First-principles data

When Co substituting for Ni (site 3 of 5) in Ni12AlAs3 (space group P4/mmm) (8.33% Co) is calculated with DFT-LDA, the near-Fermi-level density of states (DOS, window half-width ≈ 0.4 eV) is 0.796 states/eV per atom, the cell spin magnetic moment is 0.001 Bohr magnetons and the maximum site-projected spin moment is 0.000 Bohr magnetons.
When monoclinic Ni<sub>4</sub>Pd<sub>3</sub>PtSi<sub>8</sub> (space group Pm, #6) is calculated with DFT-LDA, the near-Fermi-level density of states (DOS, window half-width ≈ 0.4 eV) is 0.275 states/eV per atom.
When Zr<sub>Pd</sub> in merenskyite (PdTe<sub>2</sub>) (1/9 substitution) is calculated with r2SCAN meta-GGA, the near-Fermi-level density of states (DOS, window half-width ≈ 0.4 eV) is 0.440 states/eV per atom.
When a neutral Cr vacancy in SrCr2As2 (space group I4/mmm) (25-atom cell) is calculated with r2SCAN meta-GGA (remark: not the ground state), the near-Fermi-level density of states (DOS, window half-width ≈ 0.4 eV) is 0.520 states/eV per atom, the spin polarization near E<sub>F</sub> is -5.29 %, the cell spin magnetic moment is 23.84 Bohr magnetons and the maximum site-projected spin moment is 2.944 Bohr magnetons.
When monoclinic Rh<sub>3</sub>Sn<sub>5</sub>Y<sub>2</sub> (space group P2<sub>1</sub>, #4) is calculated with r²SCAN+D3(BJ), the near-Fermi-level density of states (DOS, window half-width ≈ 0.4 eV) is 0.404 states/eV per atom.
We ran DFT (PBEsol) on Co substituting for Ge in A15 Nb3Ge (space group Pm-3n) (1 in 8) and found that its near-Fermi-level density of states (DOS, window half-width ≈ 0.4 eV) is 1.053 states/eV per atom.
When a vanadium-on-silicon substitution (10-fold site) in orthorhombic Nb<sub>5</sub>Si<sub>3</sub> (space group Fmmm, #69) (1/12 substitution) is calculated with HSE06 hybrid DFT, the near-Fermi-level density of states (DOS, window half-width ≈ 0.4 eV) is 0.346 states/eV per atom.
When NbCr4Ga (space group F-43m) is calculated with AM05, the near-Fermi-level density of states (DOS, window half-width ≈ 0.4 eV) is 0.644 states/eV per atom.
We ran HSE12s on Fe<sub>Ti</sub> (site 1 of 2) in tetragonal HfN<sub>8</sub>Nb<sub>2</sub>Ti<sub>5</sub> (space group I4/mmm, #139) (Fe doping level: 20%) (remark: doubtful: this method may have relaxed the cell to another structure than the given one) and found that its near-Fermi-level density of states (DOS, window half-width ≈ 0.4 eV) is 0.203 states/eV per atom, its spin polarization near E<sub>F</sub> is -20.05 %, its cell spin magnetic moment is 3.859 Bohr magnetons and its maximum site-projected spin moment is 3.550 Bohr magnetons.
When Li<sub>Cu</sub> (site 3 of 3) in orthorhombic AlCu<sub>4</sub>Ge<sub>3</sub>Sr<sub>2</sub> (space group C222, #21) (1/12 substitution) is calculated with r2SCAN meta-GGA, the near-Fermi-level density of states (DOS, window half-width ≈ 0.4 eV) is 0.407 states/eV per atom.
When a neutral S vacancy (next to 6 Y) in Y4ScS5 (space group I4/mmm) (50-atom cell) is calculated with r²SCAN+SOC, the near-Fermi-level density of states (DOS, window half-width ≈ 0.4 eV) is 0.471 states/eV per atom.
When neutral V<sub>Ni</sub> (next to 6 Mn, 4 Ni and 2 Pt) in orthorhombic Mn<sub>5</sub>Ni<sub>6</sub>Pt (space group Pmmm, #47) (24-atom simulation cell) is calculated with BEEF-vdW, the near-Fermi-level density of states (DOS, window half-width ≈ 0.4 eV) is 0.859 states/eV per atom, the spin polarization near E<sub>F</sub> is 8.71 %, the cell spin magnetic moment is 43.02 Bohr magnetons and the maximum site-projected spin moment is 3.579 Bohr magnetons.
When Br<sub>Se</sub> (site 6 of 8) in monoclinic HfSe<sub>8</sub>Ta<sub>2</sub>Zr (space group Cm, #8) (1/16 substitution) is calculated with HSE06 hybrid DFT, the near-Fermi-level density of states (DOS, window half-width ≈ 0.4 eV) is 0.278 states/eV per atom.
When neutral Al<sub>Ge</sub> in tetragonal Al<sub>3</sub>Au<sub>4</sub>GeSr<sub>2</sub> (space group P-4m2, #115) (40-atom simulation cell) is calculated with DFT (PBEsol), the near-Fermi-level density of states (DOS, window half-width ≈ 0.4 eV) is 0.420 states/eV per atom.
When monoclinic Nb<sub>2</sub>PtS<sub>4</sub>Se<sub>2</sub> (space group C2/m, #12) is calculated with GFN1-xTB (tight binding), the near-Fermi-level density of states (DOS, window half-width ≈ 0.4 eV) is 0.456 states/eV per atom.
We ran rVV10 on trigonal Ga<sub>8</sub>TaTe<sub>7</sub> (space group P-3m1, #164) (distant pair) and found that its near-Fermi-level density of states (DOS, window half-width ≈ 0.4 eV) is 0.273 states/eV per atom and its pair interaction energy E<sub>int</sub> (negative values indicate attraction) is -2.864 eV.
When neutral Ti<sub>Al</sub> in tetragonal Al<sub>2</sub>Mo<sub>5</sub>Ti (space group P-4m2, #115) (32-atom simulation cell) is calculated with r2SCAN meta-GGA, the near-Fermi-level density of states (DOS, window half-width ≈ 0.4 eV) is 0.576 states/eV per atom.
We ran DFT (PBEsol) on tetragonal Fe<sub>2</sub>MgPd<sub>9</sub> (space group P4/mmm, #123) and found that its near-Fermi-level density of states (DOS, window half-width ≈ 0.4 eV) is 0.859 states/eV per atom, its spin polarization near E<sub>F</sub> is -25.38 % and its maximum site-projected spin moment is 3.260 Bohr magnetons.
We ran r²SCAN+D3(BJ)-ATM on triclinic GeMg<sub>3</sub>SiY<sub>2</sub> (space group P-1, #2) and found that its near-Fermi-level density of states (DOS, window half-width ≈ 0.4 eV) is 0.455 states/eV per atom.
When neutral V<sub>Ba</sub> (next to 3 Ag and 4 Ga) in orthorhombic Ag<sub>3</sub>Ba<sub>4</sub>Ga (space group Pmm2, #25) (32-atom simulation cell) is calculated with HSE06 hybrid DFT, the near-Fermi-level density of states (DOS, window half-width ≈ 0.4 eV) is 0.641 states/eV per atom.
We ran DFT (PBEsol) on Li substituting for Ag (next to 11 Ag and 1 As) in Ag8As (space group I4/mmm) (1 in 24) and found that its near-Fermi-level density of states (DOS, window half-width ≈ 0.4 eV) is 0.298 states/eV per atom.
When tetragonal Au<sub>2</sub>InLu<sub>2</sub> (space group P4/mbm, #127) is calculated with r²SCAN+rVV10, the near-Fermi-level density of states (DOS, window half-width ≈ 0.4 eV) is 0.498 states/eV per atom.
When Hf<sub>Sc</sub> in rhombohedral LaMgPd<sub>4</sub>Sc<sub>2</sub> (space group R-3m, #166) (1/8 substitution) is calculated with r2SCAN meta-GGA, the near-Fermi-level density of states (DOS, window half-width ≈ 0.4 eV) is 0.615 states/eV per atom.
We ran DFT (PBEsol) on Ti<sub>Fe</sub> in CuAl2-type FeSn<sub>2</sub> (Ti doping level: 25%) (remark: not the ground state) and found that its near-Fermi-level density of states (DOS, window half-width ≈ 0.4 eV) is 0.654 states/eV per atom, its spin polarization near E<sub>F</sub> is -26.74 %, its cell spin magnetic moment is 4.041 Bohr magnetons and its maximum site-projected spin moment is 2.134 Bohr magnetons.
When orthorhombic Mg<sub>6</sub>Sc<sub>5</sub>Zr<sub>3</sub> (space group Amm2, #38) is calculated with SOGGA11, the near-Fermi-level density of states (DOS, window half-width ≈ 0.4 eV) is 0.913 states/eV per atom.
We ran HSE06 hybrid DFT on neutral Sn<sub>Ta</sub> (6-fold site) in hexagonal B<sub>3</sub>SnTa<sub>4</sub> (space group P6<sub>3</sub>/mmc, #194) (48-atom simulation cell) and found that its near-Fermi-level density of states (DOS, window half-width ≈ 0.4 eV) is 0.217 states/eV per atom.
We ran HSE06 hybrid DFT on hexagonal Sc<sub>3</sub>Si<sub>2</sub>Sn<sub>3</sub> (space group P-62m, #189) and found that its near-Fermi-level density of states (DOS, window half-width ≈ 0.4 eV) is 0.435 states/eV per atom.
We ran DFT-LDA on tetragonal Au<sub>4</sub>InSi<sub>3</sub>Sr<sub>2</sub> (space group P-4m2, #115) and found that its near-Fermi-level density of states (DOS, window half-width ≈ 0.4 eV) is 0.392 states/eV per atom.
We ran r2SCAN meta-GGA on D03 Fe<sub>3</sub>Ge and found that its near-Fermi-level density of states (DOS, window half-width ≈ 0.4 eV) is 0.781 states/eV per atom, its spin polarization near E<sub>F</sub> is -51.03 % and its maximum site-projected spin moment is 2.705 Bohr magnetons. Experiment gives Fe3Ge (Pm-3m) an ordered moment of 2.2 μB (for Fe, by magnetisation measurements).
We ran r2SCAN meta-GGA on Sb<sub>Si</sub> (5-fold site) in tetragonal CaCu<sub>4</sub>Si<sub>3</sub> (space group P4/mmm, #123) (1/12 substitution) and found that its near-Fermi-level density of states (DOS, window half-width ≈ 0.4 eV) is 0.325 states/eV per atom.
When hexagonal Mo<sub>3</sub>N<sub>4</sub>V (space group P-6m2, #187) is calculated with r2SCAN meta-GGA, the near-Fermi-level density of states (DOS, window half-width ≈ 0.4 eV) is 0.353 states/eV per atom.
We ran HSE06 hybrid DFT on orthorhombic Ga<sub>3</sub>Mg<sub>2</sub>Ni (space group Cmcm, #63) and found that its near-Fermi-level density of states (DOS, window half-width ≈ 0.4 eV) is 0.267 states/eV per atom.